Crystal	Symmetry	Theory	Total magnetic moment per atom [Bohr magnetons per atom]	experiment
Y5Pt2Ag	I4/mcm	r²SCAN	0.1	-
CePu2I6	C2/m	r2SCAN+rVV10	1.6	-
Tl2Ni2NpS4	C2/m	r²SCAN	0.0	-
Na4Pu3MoN8	Cm	r²SCAN	0.6	-
Y2Ti3Ge4	P2_1/c	r²SCAN	0.3	-
Ag2CrH2F8	C2/m	r2SCAN+U	0.2	-
Rb3La2CeS6	C2/m	r2SCAN+rVV10	0.1	-
Zr6FeSe2	P-62m	r²SCAN	0.1	-
La9AlSn2	P4/mmm	r²SCAN	0.1	-
Cu3B7O13Br	F-43c	r²SCAN	0.0	-
CoPd3	I4/mmm	r²SCAN	0.7	CoPd3 (alloy, Fm-3m): saturation moment per atom 0.85 μB (magnetic induction)
orthorhombic lanthanum chromite	-	r2SCAN+U	0.0	-
Li3CeBr6	C2	r2SCAN+U	0.1	-
Na2ScPuTe4	P2/m	r2SCAN+rVV10	0.0	-
LaFeSn2	P-1	r²SCAN	0.0	-
CeAm3As4	Cmmm	r2SCAN+rVV10	2.4	-